Calculated properties

PET-OMat-S (machine-learned potential) run on rhombohedral NpIr2 (space group R-3m) finished: volume per atom = 17.9 Å³ per atom [experimental value: NpIr2 (Fd-3m): volume = 17.64 Å³/atom (diffraction)]
PET-MAD-S 1.6 (machine-learned potential) run on orthorhombic In2Au4SbBi (space group Cmme) finished: volume per atom = 23.5 Å³ per atom
PET-OMat-S (machine-learned potential) run on HfVSb (space group I4/mmm), -0.5% biaxial strain in the (110) plane finished: volume per atom = 19.2 Å³ per atom
PET-MAD-S 1.6 (machine-learned potential) run on monoclinic MgZnO2 (space group C2/m), +1.5% biaxial strain in the (001) plane finished: volume per atom = 9.7 Å³ per atom
PBEsol run on orthorhombic YZrNO2 (space group I212121), at 12 GPa finished: volume per atom = 12.4 Å³ per atom
PBEsol run on orthorhombic Ag5Pd3Al (space group Imm2), +1.2% biaxial strain in the (010) plane finished: volume per atom = 15.8 Å³ per atom
HSE06 run on orthorhombic Pb4SSeTe2 (space group Fmmm) finished: volume per atom = 31.2 Å³ per atom
LDA run on monoclinic C2H4Sb4 (space group Cc) finished: volume per atom = 18.8 Å³ per atom